Calculated properties

Formula; Symmetry; System; Theory; Remark; Calculated direct band gap [eV]; measured
CsBr2F; P4/mmm; -; WC; -; 1.803; -
carbon; Fd-3m; under 8 GPa pressure; GW (G0W0@PBE); -; 7.433; C (diamond, Fd-3m) at ambient pressure: smallest direct gap 7.3 eV (Γ25'v to Γ15c)
half-Heusler titanium cobalt antimonide; F-43m; biaxially strained by +1.2% in the (001) plane; GW (G0W0@PBE); -; 2.025; -
Al2ScInN4; P4mm; -; GW (G0W0@PBE); -; 2.058; -
antifluorite K2Se; Fm-3m; on the lattice of K2S; HSE06@PBE; -; 3.441; -
rocksalt lead(II) telluride; Fm-3m; biaxially strained by +2.25% in the (001) plane; PBE0; -; 1.675; unstrained PbTe (rocksalt, Fm-3m): smallest direct gap 0.32 eV (300 K, direct)
MgZn2O3; P3m1; +0.5% [0001] uniaxial strain; DFT-PBEsol; -; 1.209; MgZn2O3 (alloy, P63mc): band gap 3.99 eV (film, optical transmission)
dimagnesium silicide; Fm-3m; -2.25% [110] uniaxial strain; DFT-PBE; doubtful: the gap is so narrow that the bands may be crossed or inverted; 1.780; unstrained Mg2Si (fluorite, Fm-3m): smallest direct gap 2.1 eV (Γ15 to Γ1 transition, from optical spectra)
B3N2P; Imm2; -; DFT-PBEsol; -; 0.462; -
zincblende indium(III) phosphide; F-43m; biaxially strained by -1% in the (110) plane; GW (G0W0@PBE); -; 1.309; unstrained InP (F-43m): band gap 1.34 eV (298 K)
NaCl-type sodium bromide; -; -; HSE06@PBE; -; 5.338; band gap 7.1 eV
cubic barium difluoride; Fm-3m; biaxially strained by -2% in the (111) plane; WC; -; 7.058; unstrained BaF2 (Fm-3m): smallest direct gap 11.0 eV (far-UV reflectance)
InGaPAs; P3m1; -; PW91; doubtful: the gap is so narrow that the bands may be crossed or inverted; 0.089; -
rhombohedral lanthanum aluminum oxide; -; -; HSE06@PBE; -; 5.786; band gap 5.6 eV (perovskite)
lithia; Fm-3m; -; DFT-PBEsol; -; 5.330; -
rocksalt rubidium hydride; Fm-3m; -; DFT-PBE; -; 2.917; band gap 4.91 eV (powder, optical transmission)
Ga2AlP3; I-4m2; -; DFT-HSE06; -; 2.516; -
calcium carbodiimide; R-3m; -; PBE0@PBE; -; 6.373; -
CsK2P; Fm-3m; -; GW (G0W0@LDA); -; 1.976; -
PbCdSe2; R-3m; -; HSE06@PBE; -; 1.190; -
BeZn2S3; P3m1; -; GLLB-SC; -; 4.601; -
perovskite KMgF3; Pm-3m; +2.4% biaxial strain in the (001) plane; GW (G0W0@PBE); -; 11.43; -
CdPtF6; R-3; -; GLLB-SC; -; 3.944; -
GaBP2; P3m1; -; GW (G0W0@PBE); -; 1.794; -